Sn₃HfSSe₇ [Cm, monoclinic], +1% axial strain in the [010] direction | GW (G₀W₀@r2SCAN) | computed E_g 0.6 eV
ZnGaAlSe₂TeS [P1, triclinic] | TPSSh | computed E_g 2.3 eV
C₆H₂₃N₃NiO₇Te [P1̄, triclinic] | HSE | computed E_g 3.1 eV
InAsSTe₂ [Imm2, orthorhombic] | HSE | computed E_g 0.0 eV
CaMnAu2 [Fm-3m] | TM | computed E_g 0.0 eV
zinc blende InSb [F4̄3m, cubic], (110) biaxial strain, ε = -1.6% | HSE | computed E_g 0.4 eV [expt.: unstrained InSb (zincblende, F-43m): band gap 0.17 eV (300 K)]
NpAs₂ [P4/nmm, tetragonal] | HSE | computed E_g 0.0 eV
CoNi₃ [I4/mmm, tetragonal] | r2SCAN+rVV10 | computed E_g 0.0 eV
Y₄SnPTe₂ [P2/m, monoclinic] | DFT-LDA | computed E_g 0.0 eV
Mg₂PbCl₆ [P3̄1m, trigonal] | HSE | computed E_g 5.2 eV
PbHg2SSe2 [Cmc21] | HSE | computed E_g 2.1 eV
La7YO12 [Pm] | PBE0-1/3 | computed E_g 5.2 eV
WIrCoCu [F4̄3m, cubic] | r²SCAN | computed E_g 0.0 eV
Mn₂FePtNi₈ [Cm, monoclinic], (100) biaxial strain, ε = +1.6% | BEEF-vdW | computed E_g 0.0 eV
Hf2Pt2S3Se5 [P3m1], -2% uniaxial strain along [1-100] | DFT-LDA | computed E_g 0.2 eV
In₂Pb₇ [P3̄1m, trigonal] | r²SCAN | computed E_g 0.0 eV
Ca₃GeO [Imma, orthorhombic], +2.25% axial strain along [010] at fixed cross-section | MS-PBEl | computed E_g 0.3 eV [expt.: Ca3GeO (Imma): optical gap 0.8 eV (from a Tauc plot for a direct gap, at room temperature, by diffuse reflectance, on a pressed powder)]
stannite Ag₂ZnSnS₄ | r²SCAN | computed E_g 0.7 eV
WSSe [P6̄m2, hexagonal], (0001) biaxial strain, ε = +0.5% | GLLB-SC | computed E_g 1.0 eV [expt.: WSSe (P3m1): optical gap 1.9 eV (film, 1 layer, 0 K, photoluminescence)]
Mg₂YAsO₆ [R3, rhombohedral], R3 chemical order, 23% hetero-pairs | HSE | computed E_g 5.7 eV
MgFeSn2O6 [R3] | HSE | computed E_g 0.0 eV
SnZrSe₂Te₂ [Cm, monoclinic], (100) biaxial strain, ε = -3.6% | HSE06+D3(BJ) | computed E_g 0.0 eV
W₂SO₅ [P4mm, tetragonal], shear strain of +3.6% between the [001] and [110] directions | HSE | computed E_g 1.6 eV
CdZrN₂ [I4₁/amd, tetragonal] | GGA-PBEsol | computed E_g 0.6 eV